δ-CuTi by MACE-MPA-0 (machine-learned potential) -> c44 74.24 GPa, Poisson's ratio (Voigt–Reuss–Hill average) 0.367 [experiment: CuTi (amorphous): Poisson's ratio 0.36 (293 K)]
C₃Hf₂Zr (space group I4/mmm, No. 139) by PET-OMAD-S (machine-learned potential) -> c44 119.0 GPa, Poisson's ratio (Voigt–Reuss–Hill average) 0.225, longitudinal sound speed in the polycrystalline material 6.269 km/s, transverse wave speed cT in a polycrystalline solid 3.736 km/s, elastic Debye temperature θD 531.9 K
TaW2N3 (space group P-62m) by MACE-MPA-0 (machine-learned potential) -> c44 148.7 GPa, Poisson's ratio (Voigt–Reuss–Hill average) 0.331, longitudinal sound speed in the polycrystalline material 6.569 km/s, transverse wave speed cT in a polycrystalline solid 3.299 km/s, elastic Debye temperature θD 509.2 K
BGaNP (space group P3m1, No. 156) by PET-OMAD-S (machine-learned potential) -> c44 83.93 GPa, Poisson's ratio (Voigt–Reuss–Hill average) 0.221, theoretical Vickers hardness (Hv, empirical model) 16.54 GPa, longitudinal sound speed in the polycrystalline material 8.283 km/s, transverse wave speed cT in a polycrystalline solid 4.957 km/s, elastic Debye temperature θD 719.6 K
ThCr2Si2-type SrCo2Si2 (space group I4/mmm) by PET-OMAD-S (machine-learned potential) -> c44 87.11 GPa, Poisson's ratio (Voigt–Reuss–Hill average) 0.187, longitudinal sound speed in the polycrystalline material 5.744 km/s, transverse wave speed cT in a polycrystalline solid 3.563 km/s, elastic Debye temperature θD 465.4 K
InAl2P2As (space group I-4m2) by PET-OMAD-S (machine-learned potential) -> c44 44.87 GPa, Poisson's ratio (Voigt–Reuss–Hill average) 0.292, theoretical Vickers hardness (Hv, empirical model) 5.196 GPa, longitudinal sound speed in the polycrystalline material 5.624 km/s, transverse wave speed cT in a polycrystalline solid 3.045 km/s, elastic Debye temperature θD 356.8 K
alpha-cristobalite SiO2 (space group P41212), at 6 GPa by PET-OMAD-S (machine-learned potential) -> c44 69.74 GPa, Poisson's ratio (Voigt–Reuss–Hill average) 0.168, longitudinal sound speed in the polycrystalline material 5.804 km/s, transverse wave speed cT in a polycrystalline solid 3.666 km/s, elastic Debye temperature θD 533.3 K [experiment: SiO2 (P43212) at ambient pressure: C44 67.2 GPa (Brillouin scattering); SiO2 (amorphous) at ambient pressure: transverse speed of sound 3.76 km/s; SiO2 (quartz, P3121) at ambient pressure: longitudinal speed of sound 6.04 km/s (isotropic polycrystalline average); SiO2 (α-cristobalite, P41212): Poisson's ratio -0.166 (298 K, isotropic aggregate average from single-crystal elastic constants); SiO2 (α-cristobalite, P41212) at ambient pressure: Debye temperature 475 K (calorimetric, low-temperature limit, approximate)]
Ti2RuMo (space group P4/mmm) by PET-OMAD-S (machine-learned potential) -> c44 42.89 GPa, Poisson's ratio (Voigt–Reuss–Hill average) 0.362, longitudinal sound speed in the polycrystalline material 5.594 km/s, transverse wave speed cT in a polycrystalline solid 2.600 km/s, elastic Debye temperature θD 356.0 K
AlN₂Y (space group P3m1, No. 156) by MACE-MPA-0+D3(BJ) (machine-learned potential) -> c44 28.62 GPa, Poisson's ratio (Voigt–Reuss–Hill average) 0.376, longitudinal sound speed in the polycrystalline material 6.723 km/s, transverse wave speed cT in a polycrystalline solid 2.998 km/s, elastic Debye temperature θD 416.8 K
BInSb₂ (space group P4̄m2, No. 115) by GGA-PBEsol -> c44 35.91 GPa, Poisson's ratio (Voigt–Reuss–Hill average) 0.313, theoretical Vickers hardness (Hv, empirical model) 4.021 GPa, longitudinal sound speed in the polycrystalline material 4.030 km/s, transverse wave speed cT in a polycrystalline solid 2.101 km/s, elastic Debye temperature θD 238.1 K
Al₂As₂La (space group P3̄m1, No. 164) by PET-OMat-S (machine-learned potential) -> c44 46.15 GPa, Poisson's ratio (Voigt–Reuss–Hill average) 0.297, longitudinal sound speed in the polycrystalline material 4.540 km/s, transverse wave speed cT in a polycrystalline solid 2.438 km/s, elastic Debye temperature θD 285.4 K
BGaP₂ (space group P3m1, No. 156), -2% biaxial strain in the (0001) plane by GGA-PBEsol -> c44 66.15 GPa, strain energy per atom 10.99 meV atom⁻¹, average of the two in-plane principal stresses (tension taken as positive) -5.348 GPa, Poisson's ratio (Voigt–Reuss–Hill average) 0.235, longitudinal sound speed in the polycrystalline material 7.686 km/s, transverse wave speed cT in a polycrystalline solid 4.522 km/s
AgAuLi₂ (space group Fm3̄m, No. 225), on the lattice of AuAgZn2 by GGA-PBEsol -> c44 37.40 GPa, Poisson's ratio (Voigt–Reuss–Hill average) 0.387
CCaP₂ (space group R3̄m, No. 166) by DFT-LDA -> c44 -2.94 GPa
CoCuGa₂ (space group Fm3̄m, No. 225) by GGA-PBEsol -> c44 88.07 GPa, orientationally averaged unscreened plasma frequency 6.321 eV, orientation-averaged ρλ product 7.656 10⁻¹⁶ Ω m², Poisson's ratio (Voigt–Reuss–Hill average) 0.385
L21 AlCu₂Ti, at 4 GPa by GGA-PBEsol -> c44 118.4 GPa, Poisson's ratio (Voigt–Reuss–Hill average) 0.316, longitudinal sound speed in the polycrystalline material 6.302 km/s, transverse wave speed cT in a polycrystalline solid 3.267 km/s, elastic Debye temperature θD 464.2 K
AlCNTa (space group P3m1, No. 156) by PET-MAD-S 1.6 (machine-learned potential) -> c44 68.71 GPa, Poisson's ratio (Voigt–Reuss–Hill average) 0.307, longitudinal sound speed in the polycrystalline material 6.445 km/s, transverse wave speed cT in a polycrystalline solid 3.401 km/s, elastic Debye temperature θD 487.8 K
MoN₄Nb₂Zr (space group P6̄m2, No. 187) by PET-OMAD-S (machine-learned potential) -> c44 156.6 GPa, Poisson's ratio (Voigt–Reuss–Hill average) 0.279, longitudinal sound speed in the polycrystalline material 7.591 km/s, transverse wave speed cT in a polycrystalline solid 4.200 km/s, elastic Debye temperature θD 635.0 K
BInNP (space group P3m1, No. 156) by DFT-LDA -> c44 53.00 GPa, Poisson's ratio (Voigt–Reuss–Hill average) 0.263, longitudinal sound speed in the polycrystalline material 6.923 km/s, transverse wave speed cT in a polycrystalline solid 3.925 km/s, elastic Debye temperature θD 548.1 K
Hg2SSe (space group P3m1) by GGA-PBEsol -> c44 12.16 GPa, Poisson's ratio (Voigt–Reuss–Hill average) 0.377, longitudinal sound speed in the polycrystalline material 3.083 km/s, transverse wave speed cT in a polycrystalline solid 1.368 km/s, elastic Debye temperature θD 152.7 K
L12 Al₃Sc (space group Pm3̄m, No. 221), at 20 GPa by GGA-PBEsol -> c44 128.8 GPa, Poisson's ratio (Voigt–Reuss–Hill average) 0.215, longitudinal sound speed in the polycrystalline material 9.407 km/s, transverse wave speed cT in a polycrystalline solid 5.667 km/s, elastic Debye temperature θD 766.6 K [experiment: Al3Sc (Pm-3m) at ambient pressure: Poisson's ratio 0.201]
chalcopyrite AgAlS₂ by PET-OMAD-S (machine-learned potential) -> c44 20.34 GPa, Poisson's ratio (Voigt–Reuss–Hill average) 0.380, longitudinal sound speed in the polycrystalline material 4.905 km/s, transverse wave speed cT in a polycrystalline solid 2.155 km/s, elastic Debye temperature θD 263.8 K
rock-salt CaTe (space group Fm3̄m, No. 225) by GGA-PBEsol -> c44 18.72 GPa, Poisson's ratio (Voigt–Reuss–Hill average) 0.240, longitudinal sound speed in the polycrystalline material 4.091 km/s, transverse wave speed cT in a polycrystalline solid 2.394 km/s, elastic Debye temperature θD 251.2 K
Ge₂MoSi₂W (space group P4mm, No. 99) by MACE-MPA-0 (machine-learned potential) -> c44 135.1 GPa, Poisson's ratio (Voigt–Reuss–Hill average) 0.205, longitudinal sound speed in the polycrystalline material 6.606 km/s, transverse wave speed cT in a polycrystalline solid 4.025 km/s, elastic Debye temperature θD 543.5 K